Simulation summary

r²SCAN+D3(BJ) run on NaLiTaNbO6 (R3) (remark: doubtful: the cell and its end members may not have kept one structure) finished: NaLiNb2O6–NaLiTa2O6 mixing energy (R3 endmembers as reference) = 2.188 meV per atom
r²SCAN run on Al3Ti (C2/m), neutral missing aluminum atom (next to 12 Al), supercell size: 24 atoms finished: electronic density of states near the Fermi level (within about 0.4 eV) = 0.586 states/eV per atom
LDA run on ZnPtZr4 (C2/m) finished: cell length a = 11.16 Å, lattice parameter b = 3.301 Å, lattice parameter c = 6.487 Å, crystal density = 9.059 g cm⁻³, mean distance to the closest neighbouring atom = 2.844 Å, lattice parameter β (conventional cell) = 106.5 deg
PBEsol run on alpha-AlLiO2(11-20) slab (R-3m), 5.7 Å thick finished: ionization potential (IP) = 6.05 eV
r²SCAN run on SiSn(001) slab (Pmma), H-terminated 6.1 Å slab finished: ionization potential (IP) = 5.20 eV
PBE run on HfFe2ZnO6 (R3) finished: largest local spin magnetic moment μ_spin = 3.516 μB
PET-MAD-S 1.6 (machine-learned potential) run on D0a Ni3Nb(100) slab, 6.3 Å thick finished: surface energy = 2.45 J/m²
HSE06@PBE run on InGaAl8P10 (Pm) finished: calculated electronic band gap = 2.08 eV
SCAN run on Tl3AsSe3 (R3m), iodine at the selenium position, 1/12 substitution finished: total magnetization of the cell = 1 μB, largest local spin magnetic moment μ_spin = 0.174 μB
SevenNet-0 (machine-learned potential) run on cristobalite-like BPO4, tin at the phosphorus position, 1/5 substitution finished: substitution energy = 5.32 eV
r²SCAN+rVV10 run on SnO (Pmn2_1), sheet, 2L finished: ionization potential (IP) = 5.46 eV; vs measured: SnO (P4/nmm): ionisation energy = 4.65 eV (film, p-type, measured in air, photoelectron spectroscopy in air)
HSE06@PBE run on CaBa2B2O6(100) slab (C2/m), 4.2 Å thick finished: ionization potential (IP) = 4.89 eV
LDA run on NaCl-type ScC finished: electronic density of states near the Fermi level (within about 0.4 eV) = 0.730 states/eV per atom
PBE+D3(BJ) run on In2BiSbTe6 (Cm), sheet, 1-layer (remark: doubtful) finished: electron affinity (EA) = 4.97 eV
HSE03 run on SnSi4C5 (P3m1) finished: calculated widest band gap in the vicinity of the Fermi level = 1.317 eV, calculated energy of the lowest unoccupied state relative to the highest occupied state = 1.317 eV
PBEsol run on Al6La (P4/nbm), barium at the lanthanum position, 1/4 substitution finished: substitution energy = 1.24 eV
PET-MAD-S 1.6 (machine-learned potential) run on VTiGe2 (Imm2) (remark: doubtful: it relaxed to a cell whose proportions differ from the given one's by over 8%) finished: E_f = -0.27 eV/atom
HSE06@PBE run on PtSn2S3Se3, neutral missing selenium atom (site 1 of 3) in a sheet, supercell size: 27 atoms (remark: doubtful) finished: ionization potential (IP) = 5.81 eV
PBE+rVV10L run on PtPBr (P3m1), neutral missing phosphorus atom, 27-atom supercell, referenced to the pure elements (remark: doubtful: it includes the strain energy of another functional's geometry) finished: E_form = 2.19 eV
PET-OMat-S (machine-learned potential) run on B2 RuHf(110) slab (Pm-3m), 6.8 Å thick finished: surface energy = 2.21 J/m²
PBE run on InAl3N4 (Pm-3m) finished: volume = 9.8 Å³ per atom
r²SCAN run on stannite Cu2CdGeSe4 (I-42m), neutral Cd vacancy, 32-atom cell, from the pure elements finished: E_form = 1.89 eV
LDA run on GeSiN2O(100) slab (P2_1), 14.4 Å thick finished: calculated direct gap E_g,dir = 3.132 eV
PBEsol+D3(BJ) run on hawleyite (CdS) finished: volume = 23.8 Å³ per atom; vs measured: volume = 24.81 Å³/atom (diffraction)
PBE+D3(BJ) run on NbOBrI (C2), sheet, 2L finished: ionization potential (IP) = 5.51 eV
PBE run on Ni3P2Cl2(010) slab (C2/m), 4.7 Å thick finished: work function = 4.95 eV
PBE run on Sn2Ni3Sb2(001) slab (C2/m), 5.2 Å thick finished: electronic density of states near the Fermi level (within about 0.2 eV) = 0.613 states/eV per atom
PBE run on CoNiSi4 (R-3m), (11-20) surface, 7.5 Å film finished: electronic density of states near the Fermi level (within about 0.2 eV) = 0.431 states/eV per atom
PBEsol run on cubic AlSb, gallium at the aluminum position, 1/27 substitution finished: cell length a = 6.167 Å, average distance from the impurity site to the 4 nearest atoms = 2.657 Å, change in cell volume per atom = -0.090 %
r²SCAN run on AlGa2P2As(100) slab (I-4m2), 5.9 Å thick finished: electron affinity (EA) = 5.02 eV
PBE run on TiGeSi2N4O2 (P1), chlorine at the oxygen position (next to 2 Si), 25% Cl doping finished: calculated widest band gap in the vicinity of the Fermi level = 3.015 eV, calculated energy of the lowest unoccupied state relative to the highest occupied state = 0.000 eV
rev-vdW-DF2 run on PdTe2 (P-3m1), (10-10) surface, 10.6 Å film finished: work function = 5.05 eV